Calculations on V6As5P (P-62m) with LAK (remark: doubtful: it includes the strain energy of another functional's geometry) yield a heat of formation of -0.46 eV/atom.

With DFT-PBEsol, we obtain for a (001) film of AuGa (thickness ~9 Å, Zn replacing the outermost Ga atoms) an average distance from each atom to its closest neighbor of 2.568 angstrom, a height difference Δz between the highest and lowest atoms of 7.942 angstrom and a minimum distance d_min from a substitution site to any atom in the rest of the slab of 2.523 angstrom.

Calculations on MnP-type PdSi (Pnma) with PW91 yield an electronic density of states near the Fermi level (within about 0.2 eV) of 0.277 states/eV per atom.

Calculations on rhombohedral FeNiHf2O6 (R3) with DFT-PBE yield a maximum local spin moment of 3.465 μB.

Calculations on the (100) surface of PbSnSe2 (P4/nmm) (8.7 Å film) with DFT-PBE yield an E_vac − E_CBM of 3.63 eV.

With vdW-DF-cx, we obtain for the (110) surface of PtNiZn2 (Pmmm) (8.6 Å film) an electronic density of states near the Fermi level (within about 0.2 eV) of 0.384 states/eV per atom.

With rev-vdW-DF2, we obtain for a sheet of rhombohedral GeSb2Se4 (R3m) (number of layers: 1) (remark: doubtful) an E_vac − E_CBM of 4.97 eV.

With PET-OMat-S (machine-learned potential), we obtain for the (11-20) trigonal RuCo3Ni2 surface (P3m1) (7.6 Å thick film) a specific surface energy of 2.47 J m-2.

Calculations on the (100) surface of TiWO5 (Pmn21) (3.8 Å film) with MACE-MPA-0 (machine-learned potential) yield a specific surface energy of 0.43 J m-2.

With HSE06@PBE, we obtain for a neutral selenium-on-tin antisite defect (site 3 of 4) in triclinic Sn4S7Se (P1) (supercell of 24 atoms) a calculated largest spacing between adjacent energy levels near the Fermi level of 1.640 eV and a calculated energy gap between occupied and unoccupied states of 1.640 eV.

Experiment gives bulk LaIrSi3 (I4mm) a band gap of 0 eV (a metal, no gap). Calculations on the (100) surface of LaIrSi3 (I4mm) (4.3 Å film) with DFT-r2SCAN yield a calculated E_gap of 0.00 eV.

With DFT-PBE, we obtain for the (110) face of cubic W (tungsten) (Im-3m) (11.3 Å thick film) an electronic density of states near the Fermi level (within about 0.2 eV) of 0.718 states/eV per atom.

Calculations on Sn2Ge2SeTe3 (Cm) with DFT (LDA) (remark: doubtful: the gap is so narrow that the bands may be inverted) yield an electron effective mass of 0.20 mₑ.

Calculations on trigonal YLuO3 (P3m1) with DFT-r2SCAN yield an electron effective mass of 0.81 mₑ.

With DFT-PBEsol, we obtain for monoclinic LiSbSeS (Cc) a ρ_calc of 4.660 g/cm³, an average distance from each atom to its closest neighbor of 2.608 angstrom, a unit cell dimension a of 7.829 angstrom, a lattice parameter b of 7.816 angstrom, a c lattice constant of 6.814 angstrom and a lattice angle β of the conventional cell of 125.0 deg.

As measured, CaTe (Fm-3m) has a formation enthalpy of -1.41 eV/atom. Calculations on NaCl-type calcium telluride with PBEsol+D3(BJ) (remark: doubtful: it includes the strain energy of another functional's geometry) yield a heat of formation of -1.68 eV/atom.

Calculations on the (110) rocksalt lead selenide surface (10.8 Å thick film) with DFT-PBEsol yield a specific surface energy of 0.51 J m-2.

With MACE-MPA-0 (machine-learned potential), we obtain for the (11-20) trigonal Rb4PtPdC4 surface (P-3m1) (8.0 Å thick film) a specific surface energy of 0.37 J m-2.

Calculations on orthorhombic BN (boron nitride) (Fmm2) with non-SCC DFTB+LJ (tight binding) yield an electron effective mass of 0.73 mₑ.

Calculations on Hf2TiNb2C2N3 (Imm2) with DFT-r2SCAN yield a ρ_calc of 9.811 g/cm³, an average distance from each atom to its closest neighbor of 2.205 angstrom, a unit cell dimension a of 3.159 angstrom, a lattice parameter b of 4.433 angstrom, a c lattice constant of 15.88 angstrom and an average bond length from Ti to its 6 closest atoms of 2.213 angstrom.

Calculations on the (010) orthorhombic HfWO4 surface (Cmmm) (10.4 Å thick film) with DFT-PBEsol yield a specific surface energy of 1.03 J m-2.

Calculations on a neutral Cr vacancy in CrFeCoSi (F-43m) (32-atom cell, from the pure elements) with DFT-PBE (remark: doubtful) yield an energy of formation of 0.03 eV.

With DFT-PBE, we obtain for substitutional carbon on the arsenic site in hexagonal TaAs (tantalum arsenide) (P-6m2) (12.5% C doping, +1.5% biaxial strain in the (0001) plane) an electronic density of states near the Fermi level (within about 0.4 eV) of 0.345 states/eV per atom.

In the lab, PtSe2 (P-3m1) shows a volume of 20.18 Å³/atom (diffraction). With rev-vdW-DF2, we obtain for 1T-platinum diselenide an atomic volume of 21.3 Å3/atom.

Calculations on a neutral vacant indium site (4-fold site) in rhombohedral In2CS (R3m) (supercell of 28 atoms) with DFT-PBEsol yield a max. displacement of host atoms of 0.370 angstrom.

With DFT-PBE, we obtain for the (100) surface of HfTiO4 (Pmn21) (7.8 Å film) an E_vac − E_CBM of 3.44 eV.

With PBEsol+D3(BJ), we obtain for the (11-20) surface of In5PAsSb3 (R3m) (6.7 Å film) an E_vac − E_CBM of 4.41 eV.

Calculations on substitutional silicon on the aluminum site (next to 8 Al, 2 Ta and 2 Ti) in tetragonal TiTaAl6 (P4/mmm) (1/24 substitution) with PET-OMat-S (machine-learned potential) yield a substitution energy E_sub of 0.15 eV.

Calculations on IrNiGeSi (Pmn21) with PET-OMat-S (machine-learned potential) (remark: without LO-TO splitting) yield a highest optical phonon frequency at Γ of 428 cm⁻¹.

With DFT-PBE, we obtain for tetragonal MnNi2 (I4/mmm) a magnetic moment of 1.53 Bohr magnetons per atom.

With MS2, we obtain for the (010) monoclinic Li2MnO2F surface (Cc) (8.7 Å thick film) a magnetic moment of 0.67 Bohr magnetons per atom.

With PBE+D3(BJ), we obtain for a sheet of monoclinic Sb4Se3Te3 (Pm) (number of layers: 1) a heat of formation of -0.10 eV/atom.